Crystal, Space group, System, Functional, Remark, Result, lab value
Sn4GeSi3, Pmm2, -1.2% biaxial strain in the (010) plane, PBEsol, -, atomic volume 26.8 Å³ per atom, -
MoPt2-type VPt2, -, +1.2% isotropic strain within the (100) plane, PET-OMat-S (machine-learned potential), -, atomic volume 14.9 Å³ per atom, unstrained VPt2 (Immm): volume = 14.39 Å³/atom (diffraction)
Mg2ZnPAs, P3m1, -, PBE0@PBE, -, calculated band gap 1.89 eV, -
CuAu-ordered CuInS2, P-4m2, at 2 GPa, LDA, doubtful, single-crystal elastic constant C44 34.61 GPa; Hill-averaged Poisson ratio 0.369; vL (polycrystal) 4.971 km s⁻¹; transverse elastic wave velocity in the polycrystal 2.267 km s⁻¹; Debye temperature ΘD from the average sound velocity 280.9 K, CuInS2 (I-42d) at ambient pressure: Debye temperature = 273 K (T -> 0 K)
PdPtGeSi, #6, -, PBEsol, -, atomic volume 15.4 Å³ per atom, -
V2Se5, #139, under 2 GPa pressure, r2SCAN, -, atomic volume 32.7 Å³ per atom, -
rock-salt LaS, #225, -, PBE+D3(BJ), -, calculated band gap 0.00 eV, "band gap = 0 eV (a metal, no gap)"
SnSi5C3Ge3, #6, -, LDA, -, density of states within about 0.4 eV of the Fermi energy 0.230 states/eV per atom, -
LiNbO3-type ZnGeO3, -, -2% isotropic strain within the (0001) plane, PET-MAD-S 1.6 (machine-learned potential), -, atomic volume 9.3 Å³ per atom, -
ordered AuAl1.25Ga0.75, #215, -, SCAN, doubtful: it includes the strain energy of another functional's geometry, formation energy from the elements -0.58 eV atom⁻¹, -
ScGaO3, #62, -, r2SCAN, -, lattice parameter a 5.353 Å; b-axis length 7.488 Å; c lattice constant 5.031 Å; crystallographic density Dx 5.358 g/cm3; average distance from each atom to its closest neighbor 1.987 Å, -
TaNbN2, Pmm2, -, MACE-MPA-0 (machine-learned potential), -, compression modulus 410 GPa, -
Ga2Se2Te, #166, -, r²SCAN+D3(BJ), -, formation energy from the elements -0.42 eV atom⁻¹, -
cubic perovskite CsPbBr3, -, sheared by +5.4% between the [110] and [001] axes, PET-OMAD-S (machine-learned potential), -, softest optical mode frequency at q = 0 (negative if unstable) -25.70 1/cm, -
In4Al2AsSb5, #156, -, r2SCAN, -, formation energy from the elements -0.23 eV atom⁻¹, -
Y2Al3BN6, #8, at the lattice parameters of In2Al3BN6, LDA, -, calculated band gap 1.96 eV, -
ordered Hg0.5Zn0.5Se, #156, -, r2SCAN, -, atomic volume 26.1 Å³ per atom, -
In3Ag5O4, Cm, -, MACE-MPA-0 (machine-learned potential), doubtful: it relaxed to a cell whose proportions differ from the given one's by over 8%, atomic volume 19.5 Å³ per atom, -
Zr3Fe4Sb2, #189, under 4.5 GPa pressure, PBEsol, -, density of states within about 0.2 eV of the Fermi energy 0.799 states/eV per atom, -
Ca4Ga2Mn2O11, #123, -, HSEsol, not the ground state, highest spin magnetic moment among all atomic sites 2.484 μ_B, -
ordered InP0.5As0.5, #115, sheared by +2.4% between the [110] and [001] axes, HSE06, -, calculated direct band gap 0.872 eV, -
Si6C5Ge, #8, -, PBE, -, density of states within about 0.4 eV of the Fermi energy 0.101 states/eV per atom, -
Sc2In3B3N8, #6, -, MACE-MPA-0 (machine-learned potential), -, atomic volume 11.4 Å³ per atom, -
ordered Sc0.75In0.25N, #12, -0.5% isotropic strain within the (001) plane, PBE, -, longest center-to-vertex distance in the N coordination polyhedron 2.352 Å; (001) out-of-plane strain 0.338 %, -
ScVTe10, -, "2D form, strained -1.6% along both in-plane axes", PBE, -, total magnetic moment per atom 0.06 μB/atom, -
TaZnB4, #47, at the lattice parameters of TaAlB4, MACE-MPA-0 (machine-learned potential), -, compression modulus 261 GPa, -
Hf2MoCN2, #164, -, r2SCAN, -, atomic volume 11.3 Å³ per atom, -
Na2LiCrO3, #136, -, PBE+U, -, "calculated band gap on the k-point mesh, which may exceed the true gap (0 if below 0.1 eV) 1.61 eV", -
InBN2, R3m, at 2.5 GPa, r2SCAN, -, hole effective mass mh* harmonically averaged over directions 0.398 m_0, -
RuNiGe4, #166, uniaxial [11-20] strain of +2%, PBE, -, atomic volume 16.9 Å³ per atom, -
ordered HgBr0.5I0.5, #107, at the lattice parameters of Hg2ClI, r2SCAN, -, calculated direct band gap 2.588 eV, -
HfTaNb2N4, #12, uniaxial [100] strain of -1%, PBE, -, lattice parameter a 10.30 Å; b-axis length 3.153 Å; c lattice constant 5.509 Å; crystallographic density Dx 11.31 g/cm3; average distance from each atom to its closest neighbor 2.186 Å; shortest N–X distance (X in the first shell) 2.159 Å, -